Calculated properties

Formula  Space group  System  experimental value  Functional  Result
cubic cesium silver antimony chloride  -  +2.4% (111) biaxial strain  -  r²SCAN  computed energy band gap 1.59 eV
zinc-blende ZnS  F-43m  -  electron mass = 0.34 m_e (cubic)  AM05  average electron effective mass 0.17 m0
ditantalum silicide  P-3m1, no. 164  -  -  r²SCAN  near-Fermi-level density of states (DOS, window half-width ≈ 0.2 eV) 0.361 states/eV per atom; average electron speed at the Fermi level 4.942 10⁵ m/s; direction-averaged Drude plasma frequency 4.184 eV; basal-plane Drude plasma energy ħω_p 4.449 eV; c-axis Drude plasma frequency 3.596 eV; directionally averaged resistivity–mean free path product 18.26 10⁻¹⁶ Ω m²
TiRhCuAl  P4mm, no. 99  -  -  DFT-LDA  near-Fermi-level density of states (DOS, window half-width ≈ 0.2 eV) 0.762 states/eV per atom; average electron speed at the Fermi level 3.189 10⁵ m/s
rock-salt ScN  Fm-3m  -  smallest direct gap = 2.1 eV (rock-salt)  LAK  computed smallest direct gap 1.506 eV
ThCr2Si2-type BaRh2As2  -  -  -  SevenNet-l3i5 (machine-learned potential)  atomic volume 22.0 Å^3/atom
zinc-blende GaP  F-43m  -  static permittivity = 11.1 (zincblende, 298 K)  GGA-PBEsol  total (electronic + ionic) dielectric constant 12.6
NaGe3  Pm-3m  -  -  PET-OMAD-S (machine-learned potential)  atomic volume 18.7 Å^3/atom
ZnO  F-43m  +2.4% biaxial strain in the (001) plane  unstrained ZnO (P63mc): thermal conductivity = 54 W/(m K) (single crystal, along c, 300 K); unstrained ZnO (wurtzite, P63mc): thermal conductivity = 60 W/(m K) (300 K), thermal conductivity = 60 W/(m K) (in the basal plane)  PET-OMat-S+D3(BJ) (machine-learned potential)  wavenumber of the lowest-lying optical phonon at the Brillouin zone centre (negative if imaginary) 350.2 cm⁻¹; direction-averaged lattice contribution to the thermal conductivity at 300 K 50.51 W m-1 K-1; lattice thermal conductivity perpendicular to the c axis at 300 K 50.18 W m-1 K-1; c-axis phonon thermal conductivity κph at T = 300 K 51.16 W m-1 K-1; isotopically pure lattice thermal conductivity κ_pure at 300 K, averaged over x, y and z 55.59 W m-1 K-1
face-centered cubic rubidium  -  -  Rb (phase not stated): band gap = 0 eV (a metal, no gap)  r²SCAN  computed energy band gap 0.00 eV
SrSi2  P-3m1  -  SrSi2 (cubic, P4332): density = 3.45 g/cm³ (about 1.5 wt% Ca impurity, X-ray density)  GGA-PBEsol  volumetric mass density 3.503 g/cm^3; average distance from each atom to its closest neighbor 2.648 Å; cell length a 3.958 Å; length of lattice vector c 5.024 Å; ⟨dNN⟩ (Sr site, 6-fold coordination) 3.125 Å
rock-salt zirconium nitride  Fm-3m, no. 225  -  volume = 11.99 Å³/atom (diffraction)  r²SCAN  atomic volume 12.1 Å^3/atom